Simulation summary

At the DFT-PBEsol level, tetragonal TaIn3 intermetallic [P4/mmm] shows an atomic volume of 21.2 Å³ per atom.
According to DFT-PBEsol, triclinic Y2TaNbO8 (yttrium tantalum niobium oxide) [P1] has an atomic volume of 11.7 Å³ per atom.
At the MACE-MPA-0+D3(BJ) (machine-learned potential) level, β-GaS [P63/mmc] shows an atomic volume of 22.1 Å³ per atom. As measured, it has a volume of 21.57 Å³/atom (diffraction).
At the r2SCAN+D3(BJ) level, monoclinic BiSbSeTe2 [P2_1/m] shows an atomic volume of 32.0 Å³ per atom.
At the DFT-PBE level, orthorhombic Ta3Zr3Sn2 intermetallic [Pmm2] shows an atomic volume of 20.7 Å³ per atom.
At the PBE+D3(BJ) level, rhombohedral GaAlP2 (gallium aluminum phosphide) [R3m] shows an atomic volume of 20.3 Å³ per atom.
At the PET-OMAD-S (machine-learned potential) level, cubic Nb6AlGa intermetallic [Pm-3] shows an atomic volume of 16.9 Å³ per atom.
According to DFT-PBE, tetragonal NaLiGa2Te4 (sodium lithium gallium telluride) [I-4] has an atomic volume of 33.3 Å³ per atom.
According to DFT-PBE, monoclinic CsGaTe2 (cesium gallium telluride) [C2/c] has an atomic volume of 43.6 Å³ per atom.
According to DFT-r2SCAN, orthorhombic MgAlB4 (magnesium aluminum boride) [Immm] has an atomic volume of 8.9 Å³ per atom.
At the DFT-PBE level, CaMg2Bi2 [P-3m1] shows an atomic volume of 30.8 Å³ per atom. As measured, it has a volume of 29.57 Å³/atom (173 K, diffraction).
At the WC level, Mg3ZnCd2Te6 [Cm] shows an atomic volume of 33.2 Å³ per atom.
At the DFT-PBE level, orthorhombic Sn2GeHfO8 [Pmmm] shows an atomic volume of 12.0 Å³ per atom.
According to optB88-vdW, SnGeSeS3 [Pm] has an atomic volume of 22.8 Å³ per atom.
According to DFT-PBE, monoclinic Ga4AlAs5 (gallium aluminum arsenide) [Cm] has an atomic volume of 23.9 Å³ per atom.
At the DFT-PBEsol level, orthorhombic Fe3WCo2Ni2 intermetallic [Cmm2] shows an atomic volume of 11.1 Å³ per atom.
At the PET-OMat-S (machine-learned potential) level, monoclinic HfTiSi2 (hafnium titanium silicide) [P2_1/m] shows an atomic volume of 16.1 Å³ per atom.
According to PW91, PtCoNi2Si4 [Pm] has an atomic volume of 13.0 Å³ per atom.
According to rVV10, Hf2ZrS2Se4 [Cm] has an atomic volume of 24.9 Å³ per atom.
At the SevenNet-l3i5 (machine-learned potential) level, trigonal Au3MgZn2 intermetallic [P-3m1] shows an atomic volume of 16.9 Å³ per atom.
At the MACE-MPA-0 (machine-learned potential) level, monoclinic Sn2Pb2SiGe5 [C2] shows an atomic volume of 28.4 Å³ per atom.
According to MACE-MPA-0 (machine-learned potential), FeW3 [Fm-3m] has an atomic volume of 15.0 Å³ per atom.
According to SevenNet-l3i5 (machine-learned potential), alpha-calcium fluoride has an atomic volume of 14.0 Å³ per atom. In experiments on it, the volume is 13.59 Å³/atom (298 K, diffraction).
According to DFT (LDA), rhombohedral TaVW2O11 (tantalum vanadium tungsten oxide) [R3m] has an atomic volume of 14.2 Å³ per atom.
According to PBEsol+D3(BJ), cubic spinel cadmium indate has an atomic volume of 13.7 Å³ per atom. When it is measured, the volume is 13.75 Å³/atom (diffraction).
At the DFT-PBEsol level, orthorhombic Ga2AlInAs3Sb [Pmm2] shows an atomic volume of 25.4 Å³ per atom.
At the DFT-PBEsol level, SnGe [F-43m] shows an atomic volume of 28.6 Å³ per atom.
According to PET-OMat-S (machine-learned potential), tetragonal YAgIn intermetallic [I4mm] has an atomic volume of 23.7 Å³ per atom.
According to PET-OMat-S (machine-learned potential), rock-salt gadolinium nitride has an atomic volume of 15.5 Å³ per atom. Measurements on GdN (Fm-3m) find a volume of 15.62 Å³/atom (diffraction).
According to DFT-PBE, cubic LaBi3 intermetallic [Pm-3m] has an atomic volume of 31.7 Å³ per atom.
According to DFT-PBEsol, orthorhombic PdNiGe2 (palladium nickel germanide) [Pmc2_1] has an atomic volume of 14.5 Å³ per atom.
According to PBEsol+D3(BJ), Cd4TeSe2S [P-42m] has an atomic volume of 27.8 Å³ per atom.